Calculated properties

Ga4AlAs5 (Cm, monoclinic), (010) surface, 6.1 Å slab | HSE06@PBE (remark: doubtful: the k-points may have missed a band edge, or a crossing of bands) | calculated minimum direct band gap: 1.360 eV; vs lab value: Al0.2Ga0.8As (alloy, F-43m): band gap = 1.76 eV (film, low temperature, -400 mV bias, photocurrent onset)
BiSbTe3 (P2/m, monoclinic) | hybrid DFT (HSE06) | calculated minimum direct band gap: 0.330 eV
Li2ScInO4 (I-4m2, tetragonal), (100) surface, 8.5 Å slab | hybrid DFT (HSE06) | calculated minimum direct band gap: 4.361 eV
CdHgZnTe3 (Cm, monoclinic), (010) surface, 9.2 Å slab | HSE06@PBE | calculated minimum direct band gap: 1.785 eV
Al2O3 (R-3, rhombohedral), (11-20) surface, 9.6 Å slab | DFT-PBE | calculated minimum direct band gap: 3.704 eV; vs lab value: bulk Al2O3 (sapphire, R-3c): band gap = 9.0 eV (300 K)
pyrite-type ZnSe2 (Pa-3), (110) surface, 9.0 Å film | HSE06@PBE | calculated minimum direct band gap: 1.794 eV
ScAlN2 (R-3m, rhombohedral) | hybrid DFT (HSE06) | calculated minimum direct band gap: 3.935 eV
CdI2-type HfSe2 | DFT-PBE | calculated minimum direct band gap: 1.430 eV; vs lab value: smallest direct gap = 2.02 eV (1T, reflectivity)
Pt2SSe3 (Pm, monoclinic), two-dimensional (2D) nanosheet, 2L | DFT (LDA) | calculated minimum direct band gap: 0.942 eV
r-BN (R3m), sheet, 5 layers | HSE06@PBE | calculated minimum direct band gap: 5.526 eV; vs lab value: BN (hexagonal (layered), P63/mmc): smallest direct gap = 6.42 eV (film, 300 K, photocurrent excitation spectroscopy)
In2AlAs3 (Imm2, orthorhombic), (010) surface, 6.3 Å slab | HSE06@PBE | calculated minimum direct band gap: 1.578 eV
SnSSe (P3m1), sheet, 2 layers | HSEsol | calculated minimum direct band gap: 1.889 eV